First-principles data

Formula; Space group; System; Method; Volume [Å³/atom]; experimental value
orthorhombic HfZrNi4Si4; Cmme; 2 + 2 superlattice; optPBE-vdW; 14; -
VCrGaC; P-3m1; -; PBEsol; 11; -
monoclinic USbAsO6; Cm; 1 + 1 superlattice; r²SCAN+D3(BJ); 14; -
orthorhombic Ta4ReWMnCr; Pmm2; 1 + 1 superlattice; PBEsol; 15; -
orthorhombic NbVC2; Pmmn; 2 + 2 superlattice; SevenNet-l3i5 (machine-learned potential); 10; -
hexagonal Nb2SiB; P63/mmc; -; SCAN; 14; -
Co; Fm-3m; -; LDA; 10; volume = 11.13 Å³/atom (diffraction)
trigonal InGaP2; P3m1; 2 + 2 superlattice; PBEsol; 23; -